Calculated properties

MgS2O6 (R3) by rVV10 -> volume 14.1 Å³/atom
zinc-blende GeC by PET-OMat-S (machine-learned potential) -> volume 12.2 Å³/atom
ScNbC2 (R-3m) by AM05 -> volume 11.5 Å³/atom
La3FeRu2Co6 (C2/m) by hybrid DFT (HSE06) -> volume 19.6 Å³/atom
Sc3AlIr4 (Im-3m) by DFT-PBEsol -> volume 15.5 Å³/atom
LaYPt2 (Amm2), (001)-plane biaxial strain: +1.6% by r2SCAN+SOC -> volume 24.0 Å³/atom
Sr2Bi2O7 (Imma), under uniaxial strain of -2.4% in the [001] direction by optB88-vdW -> volume 15.7 Å³/atom
Pb2Hg2ZnS5 (I-4m2) by DFT-PBEsol -> volume 27.0 Å³/atom
CaCuMgSi2 (I-4m2) by hybrid DFT (HSE06) -> volume 18.6 Å³/atom
MgHg2SSe2 (Immm) by DFT-PBEsol -> volume 21.5 Å³/atom
wurtzite GaAs by hybrid DFT (HSE06) -> volume 22.9 Å³/atom; vs measured: GaAs (F-43m): volume = 22.59 Å³/atom (diffraction)
Ir2AuZn3 (Cmmm) by hybrid DFT (HSE06) -> volume 14.2 Å³/atom